DFT results

formula; space group; case; measured; method; remark; result
MoReCl7; C2/m; -; -; r2SCAN+rVV10; -; "density ρ 4.12 g/cm3; ΔE vs. competing phases 9 meV atom⁻¹; atomisation energy per atom 3.63 eV/atom"
triclinic (H₃O)K₃(HSO₄)₄; P1; -; -; r2SCAN+rVV10; -; cell volume per atom 12.1 A^3/atom
tetragonal Ni₂CoF₆; P4₂/mnm; -; -; r2SCAN+U; -; "maximum altermagnetic spin splitting 0.19 eV; mean altermagnetic band splitting 0.040 eV; stabilization energy of the best altermagnetic state over the best non-altermagnetic state 4.2 meV per magnetic atom"
CH4O2Se; P-1; -; -; r2SCAN+rVV10; -; total magnetic moment per atom 0.00 Bohr magnetons per atom
orthorhombic RbFeAl₂F₉; Cmmm; element: Fe; -; PBEsol+U+V (U and V by linear response); -; highest PBEsol+U+V on-site magnetic moment 3.30 μB
RaReO3; Pm-3m; -; -; r2SCAN linear response, Monte Carlo; -; Néel point calculated by the linear-response method 1105 K
cubic GdPd₂Sb; Fm3̄m; -; -; r2SCAN; -; "density ρ 10.34 g/cm3; ΔE vs. competing phases 121 meV atom⁻¹; atomisation energy per atom 4.55 eV/atom; density of states at the Fermi level 0.31 per eV per atom"
cubic TiRu₃B; Pm3̄m; -; -; r2SCAN; -; bulk modulus 260 GPa
orthorhombic Ba₂CdS₃; Pnma; -; volume = 27.77 Å³/atom (diffraction); r2SCAN; -; cell volume per atom 28.4 A^3/atom
orthorhombic CrTiO₃(OH); Pmc2₁; -; -; r2SCAN+U; -; formation enthalpy -2.50 eV/atom
trigonal Mn₂VCl₆; P3̄1m; element: Mn; -; PBEsol+U+V; -; "average U value from linear response theory 5.25 eV; average metal–ligand intersite Hubbard V from linear response 0.04 eV; d character of the VBM (PBEsol+U+V) 20 %"
orthorhombic Mg₃OI₄; Ima2; -; -; PBE; -; total magnetic moment per atom 0.00 Bohr magnetons per atom
tetragonal Pt₂CuIn; P4/mmm; -; -; the RPA on formation and cohesion (on PBEsol's orbitals); from fcc In; formation energy in the random phase approximation -0.43 eV/atom
orthorhombic LuFeAl₂; Cmcm; -; -; r2SCAN; -; formation enthalpy -0.33 eV/atom
monoclinic KMgGeS₃; Cm; -; -; r2SCAN; -; total magnetic moment per atom 0.00 Bohr magnetons per atom
cubic Rh₈Hg₃Zn₂Sn₃; Pm3̄m; -; -; r2SCAN; -; total magnetic moment per atom 0.00 Bohr magnetons per atom
hexagonal Ti₂B₂C; P6₃/mmc; -; -; PBE; -; cell volume per atom 9.2 A^3/atom
triclinic CrRuF₇; P1̄; -; -; r2SCAN+U; -; "maximum atomic magnetic moment μ_max 2.22 μB; μ0M 0.00 T; energy of the lowest non-ferromagnetic order relative to the ferromagnetic state -26 meV per magnetic atom"
trigonal TiFeCo₂Al₂; P3m1; -; -; r2SCAN; -; formation enthalpy -0.47 eV/atom
spinel ZnSc₂Se₄; -; -; -; r2SCAN+rVV10; -; formation enthalpy -1.63 eV/atom
monoclinic NaLiTiO₃; C2/m; -; -; HSE06; -; computed energy gap 5.00 eV
orthorhombic CsOsWO₆; Imma; -; -; r2SCAN+U; -; "maximum atomic magnetic moment μ_max 1.14 μB; μ0M 0.00 T; energy of the lowest non-ferromagnetic order relative to the ferromagnetic state -123 meV per magnetic atom"
tetragonal cupric chloride; I4̄2d; -; CuCl2 (C2/m): ordered moment = 0.5 μB (for Cu, at 2 K, by neutron diffraction, on a powder); r2SCAN; -; "maximum atomic magnetic moment μ_max 0.53 μB; μ0M 0.00 T; energy of the lowest non-ferromagnetic order relative to the ferromagnetic state -23.1 meV per magnetic atom"
monoclinic Bi₂O(SO₄)₂; C2; -; -; PBE; -; formation enthalpy -1.33 eV/atom
tetragonal YCo₂B₂C; I4/mmm; -; -; r2SCAN; -; total magnetic moment per atom 0.00 Bohr magnetons per atom
monoclinic Ca₂Cu₃O₆; P2/m; -; -; PBEsol; -; cell volume per atom 12.5 A^3/atom
rhombohedral Mn₂TiNbO₆; R3; -; -; r2SCAN; -; "maximum atomic magnetic moment μ_max 4.05 μB; μ0M 0.11 T; abs(P(EF)) 100 %; energy of the lowest non-ferromagnetic order relative to the ferromagnetic state -5 meV per magnetic atom"
monoclinic Li₃Cu₂O₄; C2/m; -; -; r2SCAN; -; "maximum atomic magnetic moment μ_max 0.62 μB; μ0M 0.00 T; energy of the lowest non-ferromagnetic order relative to the ferromagnetic state -11 meV per magnetic atom"
hexagonal CsNi₃In₅; P6/mmm; -; -; r2SCAN; -; "density ρ 6.21 g/cm3; ΔE vs. competing phases 33 meV atom⁻¹; atomisation energy per atom 3.17 eV/atom; density of states at the Fermi level 0.33 per eV per atom"
monoclinic NaYCl₄; P2/c; -; -; r2SCAN+rVV10; -; "density ρ 2.64 g/cm3; ΔE vs. competing phases 9 meV atom⁻¹; atomisation energy per atom 4.30 eV/atom"
orthorhombic sodium hydroselenide; Ama2; -; -; r2SCAN; -; bulk modulus 15 GPa
YbMnGe; Pnma; -; -; r2SCAN; -; "maximum atomic magnetic moment μ_max 3.89 μB; μ0M 0.00 T; abs(P(EF)) 0.0 %; energy of the lowest non-ferromagnetic order relative to the ferromagnetic state -172 meV per magnetic atom"